Simulation summary

With HSE12, we obtain for monoclinic Ta₄CN₃ [P2/m] a calculated band gap of 0.00 eV.

Calculations on CaTiF6 [Fm-3m] with LDA yield a calculated band gap of 4.89 eV.

With HSE06, we obtain for trigonal Li₃YSc₂S₃Te₃ [P31m] (+1.6% (101̄0) biaxial strain, out-of-plane dimension fixed) a calculated band gap of 2.01 eV.

Calculations on orthorhombic Li₂SOH₂ [Pmn2₁] with B3LYP yield a calculated band gap of 4.95 eV.

With optB88-vdW, we obtain for rhombohedral AgSn₂Sb [R3m] a calculated band gap of 0.00 eV.

Calculations on SrPb2O2Br2 [C2/m] with CAM-B3LYP yield a calculated band gap of 6.18 eV.

Calculations on tetragonal Ag₂HgGeTe₄ [I4̄] ((001)-plane biaxial strain: +1.5%) with PBEsol yield a calculated band gap of 0.00 eV.

Calculations on zincblende mercury(II) telluride (+1% uniaxial strain parallel to [111]) with WC yield a calculated band gap of 0.00 eV. In experiments on unstrained HgTe (F-43m), the band gap is 0.0 eV (300 K).

With TM, we obtain for tetragonal LaCoPtAs₂ [I4̄m2] a calculated band gap of 0.00 eV.

With HSE06, we obtain for hexagonal close-packed elemental magnesium (-3.6% uniaxial strain parallel to [112̄0]) a calculated band gap of 0.00 eV. Measurements on unstrained Mg (hex, P63/mmc) find a band gap of 0 eV (a metal, no gap).

Calculations on monoclinic LiCuGa₂Se₂S₂ [C2] ((010)-plane biaxial strain: +1.2%) with HSE06 yield a calculated band gap of 2.49 eV.

With PBE0-1/3, we obtain for orthorhombic BiSbO₃ [Pna2₁] a calculated band gap of 4.69 eV.

Calculations on Cs2PtH6 [Fm-3m] with HSE06 yield a calculated band gap of 4.91 eV.

With PBEsol+D3, we obtain for tetragonal Ga₂AlP₂N [I4̄m2] a calculated band gap of 0.67 eV.

Calculations on tetragonal TbSCl [P4/nmm] with HSE06 yield a calculated band gap of 0.00 eV.

Calculations on MgLa2 [P4/mmm] with HSE06 yield a calculated band gap of 0.00 eV.

With r2SCAN, we obtain for orthorhombic TiPtSi [Pnma] a calculated band gap of 0.00 eV.

With AM05, we obtain for monoclinic SnHfSi₂O₈ [P2/m] a calculated band gap of 1.90 eV.

Calculations on monoclinic TaW₂Ti [Pm] with MS-B86bl yield a calculated band gap of 0.00 eV.

With HSE06, we obtain for monoclinic K₂GeBr₄ [C2/m] ((001)-plane biaxial strain: -0.5%) a calculated band gap of 3.15 eV.

Calculations on monoclinic BaSrBiTaO₆ [Cm] with HSE06 yield a calculated band gap of 3.53 eV.

Calculations on rhombohedral RaPdBr₆ [R3̄m] with HSE06 yield a calculated band gap of 0.99 eV.

With PBEsol+D3, we obtain for GaBP2 [P-4m2] (-0.8% uniaxial strain along [100]) a calculated band gap of 0.23 eV.

Calculations on stannite Cu₂HgSnS₄ (-1% uniaxial strain parallel to [110]) with vdW-DF yield a calculated band gap of 0.00 eV. In the lab, unstrained Cu2HgSnS4 (I-42m) shows a band gap of 0.9 eV (powder, diffuse reflectance).